Calculated properties

Formula, Space group, Functional, Result, expt.
TaTiMo2, #10, PET-MAD-S 1.6 (machine-learned potential), Voigt–Reuss–Hill shear modulus 54.46 GPa; Young's modulus (Voigt–Reuss–Hill average) 146.8 GPa; Poisson's ratio from the Hill-averaged bulk and shear moduli 0.347; aggregate compressional wave velocity VP 4.673 km s⁻¹; polycrystalline shear wave velocity 2.260 km s⁻¹; Debye temperature derived from elastic moduli 297.8 K, -
GaSb, -, PW91, Voigt–Reuss–Hill shear modulus 29.07 GPa; Young's modulus (Voigt–Reuss–Hill average) 72.16 GPa; single-crystal elastic constant C11 73.92 GPa; single-crystal elastic constant C12 32.76 GPa; single-crystal elastic constant C44 36.63 GPa; Poisson's ratio from the Hill-averaged bulk and shear moduli 0.241, "shear modulus = 34 GPa (polycrystal, 298 K), Young's modulus = 88 GPa (zincblende, isotropic polycrystal average), C11 = 88.4 GPa (cubic, single crystal), C12 = 40.3 GPa (at 298 K, from ultrasonic wave velocities), C44 = 43.3 GPa (zincblende, single crystal), Poisson's ratio = 0.31 (zincblende)"
Li2La2PbSi2, Cmc21, PET-OMat-S (machine-learned potential), Voigt–Reuss–Hill shear modulus 33.63 GPa; Young's modulus (Voigt–Reuss–Hill average) 83.45 GPa; Poisson's ratio from the Hill-averaged bulk and shear moduli 0.241; aggregate compressional wave velocity VP 4.181 km s⁻¹; polycrystalline shear wave velocity 2.442 km s⁻¹; Debye temperature derived from elastic moduli 282.1 K, -
Mo2TiN3, #187, PET-OMat-S (machine-learned potential), Voigt–Reuss–Hill shear modulus 175.7 GPa; Young's modulus (Voigt–Reuss–Hill average) 444.4 GPa; single-crystal elastic constant C11 543.9 GPa; single-crystal elastic constant C12 180.6 GPa; single-crystal elastic constant C13 189.6 GPa; single-crystal elastic constant C33 628.4 GPa, -
cinnabar HgTe, -, DFT (PBEsol), Voigt–Reuss–Hill shear modulus 14.95 GPa; Young's modulus (Voigt–Reuss–Hill average) 38.74 GPa; single-crystal elastic constant C11 48.09 GPa; single-crystal elastic constant C12 16.47 GPa; single-crystal elastic constant C13 25.83 GPa, "HgTe (F-43m): shear modulus = 14.7 GPa, Young's modulus = 39.4 GPa (290 K, Hill average from single-crystal stiffnesses)"
LiIn3, #221, r2SCAN meta-GGA, Voigt–Reuss–Hill shear modulus 12.61 GPa; Young's modulus (Voigt–Reuss–Hill average) 34.23 GPa; single-crystal elastic constant C11 63.23 GPa; single-crystal elastic constant C12 28.44 GPa; single-crystal elastic constant C44 10.14 GPa; Poisson's ratio from the Hill-averaged bulk and shear moduli 0.357, -
YF3, #221, DFT (PBE), Voigt–Reuss–Hill shear modulus 29.28 GPa; Young's modulus (Voigt–Reuss–Hill average) 77.51 GPa; single-crystal elastic constant C11 192.7 GPa; single-crystal elastic constant C12 13.48 GPa; single-crystal elastic constant C44 10.59 GPa, -
2H-ZnS, -, MACE-MPA-0 (machine-learned potential), Voigt–Reuss–Hill shear modulus 30.84 GPa; Young's modulus (Voigt–Reuss–Hill average) 80.43 GPa; single-crystal elastic constant C11 113.4 GPa; single-crystal elastic constant C12 54.41 GPa; single-crystal elastic constant C13 37.48 GPa; single-crystal elastic constant C33 129.9 GPa, "shear modulus = 33.3 GPa (single crystal), Young's modulus = 87.3 GPa (single crystal), C11 = 122 GPa (single crystal, ultrasonic), C12 = 66.3 GPa, C13 = 50.9 GPa, C33 = 140.8 GPa"